Calculated properties

Crystal, Space group, System, Theory, Remark, Result, observed
BaCeMn2O6, No. 123, -, r2SCAN meta-GGA, doubtful: it includes the strain energy of another functional's geometry, formation energy -2.84 eV per atom, -
CaSn2Cd3O6, No. 99, -, rev-vdW-DF2, -, volume 18.7 Å³ per atom, -
Sb2Se2Te, No. 166, under uniaxial strain of -1% in the [0001] direction, r2SCAN+D3(BJ), -, volume 28.6 Å³ per atom, unstrained Sb2Se2Te (R3m): volume 28.79 Å³/atom (diffraction)
SrCdCu4O6, No. 25, -, SevenNet-0 (machine-learned potential), -, shear modulus (Hill average) 26.47 GPa; Young's modulus (Hill average) 71.09 GPa; Poisson's ratio (Hill average) 0.343; longitudinal speed of sound in a polycrystal 4.366 km/s; transverse speed of sound in a polycrystal 2.135 km/s; elastic Debye temperature 302.8 K, -
MoN, Pnma, -1.6% uniaxial strain along [001], AM05, -, density of states within about 0.2 eV of the Fermi level 0.400 states/eV per atom, -
Sr2CdSeO6, No. 225, in the Ba2CdSeO6 lattice, DFT (PBEsol), -, bulk modulus 97 GPa, -
Ag6SeO6, R-3, -, EV93, -, computed smallest direct gap 0.638 eV, -
CsK2AsO4, No. 121, -, WC, -, electron effective mass 0.43 electron masses, -
RhPt3Cu2Al3, No. 25, -, vdW-DF, -, density of states within about 0.2 eV of the Fermi level 0.432 states/eV per atom, -
V2Cr3, No. 139, (001) plane strained biaxially by -2%, LAK, -, density of states within about 0.2 eV of the Fermi level 0.641 states/eV per atom, -
Cs2In3I2Br3, No. 12, -, DFT (PBEsol), -, hole mass (harmonic mean over directions) 0.790 m_e, -
Ti3Cu, No. 221, -, DFT (PBEsol), -, lattice constant a 3.916 Å; density 5.727 g/cm³; mean distance to the nearest neighbour 2.769 Å; shortest distance from Ti to its first shell of neighbours 2.769 Å; longest distance from Ti to its first shell of neighbours 2.769 Å, -
Ca4Mg2As2BiSb, No. 8, -, DFT (PBEsol), -, computed smallest direct gap 0.957 eV, -
LiLaO2, P4/nmm, -, HSE06 hybrid DFT, -, computed smallest direct gap 2.798 eV, -
CoNi2Pd3, No. 155, -, PBEsol+DMFT, -, largest lasting moment of a d shell in the paramagnet 1.826 μB; largest instantaneous moment of a d shell 1.968 μB, -
TiCoPtCu, No. 47, at p = 6 GPa, r2SCAN meta-GGA, -, lattice constant a 3.488 Å; lattice constant b 3.707 Å; lattice constant c 3.885 Å; density 12.08 g/cm³; mean distance to the nearest neighbour 2.545 Å; mean distance from the Co site to its 12 nearest neighbours 2.613 Å, -